Measurements on unstrained CoSi2 (Fm-3m) find a resistivity of 15 μΩ cm (single crystal, 298 K, high residual resistivity from defects). Measurements on unstrained CoSi2 (fluorite, Fm-3m) find a resistivity of 15 μΩ cm (298 K, approximate). When fluorite-type CoSi2 [Fm-3m] (+1% biaxial strain in the (111) plane) is calculated with r2SCAN, the resistivity from phonons at 300 K (in the basal plane) is 9.486 μΩ cm, the resistivity from phonons at 300 K (along c) is 9.416 μΩ cm, the electron-phonon coupling constant λ is 0.401 and the electrons' mean free path at 300 K is 10.59 nm.
When MoGeSi [P4/mmm] is calculated with r2SCAN (remark: doubtful), the resistivity from phonons at 300 K (in the basal plane) is 26.52 μΩ cm, the resistivity from phonons at 300 K (along c) is 16.71 μΩ cm, the electron-phonon coupling constant λ is 0.101 and the electrons' mean free path at 300 K is 29.02 nm.
When Nb2WAl3 [R-3m] is calculated with r2SCAN, the resistivity from phonons at 300 K (in the basal plane) is 73.31 μΩ cm, the resistivity from phonons at 300 K (along c) is 46.91 μΩ cm, the electron-phonon coupling constant λ is 0.846 and the electrons' mean free path at 300 K is 2.623 nm.
When HfCd [P4/nmm] is calculated with r2SCAN, the resistivity from phonons at 300 K (in the basal plane) is 15.47 μΩ cm, the resistivity from phonons at 300 K (along c) is 22.70 μΩ cm, the electron-phonon coupling constant λ is 0.333 and the electrons' mean free path at 300 K is 11.96 nm.
We ran r2SCAN on PdAuNiSn [P3m1] (keeping the InAuNiSn lattice) and found that its resistivity from phonons at 300 K (in the basal plane) is 16.92 μΩ cm, its resistivity from phonons at 300 K (along c) is 23.36 μΩ cm, its electron-phonon coupling constant λ is 0.389 and its electrons' mean free path at 300 K is 7.821 nm.
We ran r2SCAN on Ti2InN [P63/mmc] and found that its resistivity from phonons at 300 K (in the basal plane) is 32.91 μΩ cm, its resistivity from phonons at 300 K (along c) is 36.25 μΩ cm, its electron-phonon coupling constant λ is 0.449 and its electrons' mean free path at 300 K is 6.461 nm.
We ran PBEsol on Ir3InAl2 [P4/mmm] (on the lattice of Ni3InAl2) and found that its resistivity from phonons at 300 K (in the basal plane) is 4.053 μΩ cm, its resistivity from phonons at 300 K (along c) is 5.754 μΩ cm, its electron-phonon coupling constant λ is 0.253 and its electrons' mean free path at 300 K is 76.50 nm.
We ran r2SCAN on Y3PdCu2 [P4/mmm] and found that its resistivity from phonons at 300 K (in the basal plane) is 22.76 μΩ cm, its resistivity from phonons at 300 K (along c) is 34.92 μΩ cm, its electron-phonon coupling constant λ is 0.506 and its electrons' mean free path at 300 K is 4.713 nm.
Experimentally, RuO2 (P42/mnm) has a resistivity of 50 μΩ cm and a resistivity of 36 μΩ cm (along c, 295 K, AC four-probe). We ran r2SCAN on rutile RuO2 and found that its resistivity from phonons at 300 K (in the basal plane) is 30.32 μΩ cm, its resistivity from phonons at 300 K (along c) is 36.15 μΩ cm, its electron-phonon coupling constant λ is 0.633 and its electrons' mean free path at 300 K is 5.472 nm.
We ran r2SCAN on TiBC [P63/mmc] and found that its resistivity from phonons at 300 K (in the basal plane) is 25.43 μΩ cm, its resistivity from phonons at 300 K (along c) is 26.03 μΩ cm, its electron-phonon coupling constant λ is 1.224 and its electrons' mean free path at 300 K is 2.802 nm.
We ran r2SCAN on MoN [P63/mmc] ([0001] axis strained by +1.5%, remaining dimensions unchanged) and found that its resistivity from phonons at 300 K (in the basal plane) is 14.96 μΩ cm, its resistivity from phonons at 300 K (along c) is 62.58 μΩ cm, its electron-phonon coupling constant λ is 0.775 and its electrons' mean free path at 300 K is 4.193 nm.
When Sc3In4Si2 [P-62m] is calculated with r2SCAN, the resistivity from phonons at 300 K (in the basal plane) is 72.45 μΩ cm, the resistivity from phonons at 300 K (along c) is 125.3 μΩ cm, the electron-phonon coupling constant λ is 0.547 and the electrons' mean free path at 300 K is 3.042 nm.